DFT results

Sb2O6S (I-42d); PBE; calculated bandgap energy: 3.16 eV
K3AgAu2Bi2 (C2/m); r²SCAN; clamped-ion permittivity ε_∞ computed with the r2SCAN functional: 10.92
ScPt2KTe6 (P-31m); r2SCAN+rVV10; density: 6.17 g/cc; energy of cohesion: 3.96 eV/atom
Mn2EuKO6 (P4/mmm); HSE06; largest site-resolved magnetic moment: 5.96 Bohr magnetons; saturation magnetization: 0.00 T
CsPH2 (P21/m), gap: G0W0, wavelength: 589, thickness: 500; r2SCAN with independent particles and G0W0's gap, where absorption reaches 1 per μm; photon energy at which the absorption coefficient reaches 1 μm⁻¹: 4.28 eV
YAgOS (P4/nmm); TASK; calculated difference between the minimum direct gap and the fundamental gap with the TASK functional: 0.00 eV
AcTlTe2 (Fm-3m); optB88-vdW; magnetization M: 0.00 μB per atom
Tb2O3 (C2/m), gap: HSE06, wavelength: 589, thickness: 500; an independent-particle absorption spectrum (PBE, shifted to HSE06's gap); reciprocal dispersive power: 44.9
GaZnMn6C2 (Fm-3m); r²SCAN; density: 6.46 g/cc; E_hull (compound itself excluded from the hull): -25 meV atom⁻¹; energy of cohesion: 4.05 eV/atom; DOS at the Fermi level: 0.26 per eV per atom
Cs2KP (P63/mmc); r2SCAN+rVV10; magnetization M: 0.00 μB per atom
tetragonal perovskite cesium strontium chloride; r2SCAN+rVV10; formation energy from the elements: -2.69 eV/atom
GaTeCl (Pnnm); HSE06; calculated minimum direct energy gap: 3.17 eV
TiZnCu2Se4 (I-4); r2SCAN+rVV10; magnetization M: 0.00 μB per atom
Ni2Mg4CuO8 (P-1); r²SCAN; magnetization M: 0.00 μB per atom
AgCs2F5 (F222); r²SCAN; cell volume per atom: 22.1 Å3/atom
ordered Cs0.2Li0.8Cl (Pmmn); PBE; formation energy from the elements: -1.88 eV/atom
inverse Heusler RhFe2Si, transition: Curie; PBE linear response, Monte Carlo; T_C from linear-response J_ij: 1016 K
Cu2OHCl3 (P-1); r2SCAN+rVV10; calculated minimum direct energy gap: 1.30 eV
chalcopyrite BeCN2 (I-42d); AFQMC on cohesion (with the RPA's size correction); E_coh (AFQMC): 5.68 eV/atom; ratio of the correlation contribution to the total cohesive energy: 38 %
CoPdF6 (R-3); r2SCAN+U; cell volume per atom: 12.1 Å3/atom
Ti2ZrScAs2 (I4mm); r²SCAN; density: 5.96 g/cc
α-stannous oxide; r2SCAN+rVV10; bulk modulus K: 46 GPa [experiment: bulk modulus 35 GPa (powder, energy-dispersive X-ray diffraction under pressure)]
dibromogermane (P21); r2SCAN+D4; density: 3.09 g/cc; E_hull (compound itself excluded from the hull): 40 meV atom⁻¹
PdAgF3 (Imma); r²SCAN; magnetization M: 0.00 μB per atom
CuLaBaSe3 (Cmcm); HSE06; cell volume per atom: 28.2 Å3/atom
norsethite-type BaFeC2O6 (R-3m); r²SCAN; formation energy from the elements: -1.93 eV/atom
Ni2Zr2Mg (P4/mbm), compare: mixture; RPBE against the same mixture; energy above the competing-phase mixture (RPBE): -11 meV atom⁻¹
Mg3NiMn2O6 (P-3m1); r2SCAN+U; magnetization M: 0.00 μB per atom
OsNbSi (Ima2); PBE; magnetization M: 0.00 μB per atom
AlKICl3 (Pnma); r²SCAN; formation energy from the elements: -1.81 eV/atom
Ga2P3H3 (Cc); r²SCAN; density: 2.95 g/cc; E_hull (compound itself excluded from the hull): 71 meV atom⁻¹; energy of cohesion: 3.06 eV/atom
Ag2BaP4 (I4/mmm); HSE06; calculated bandgap energy: 0.00 eV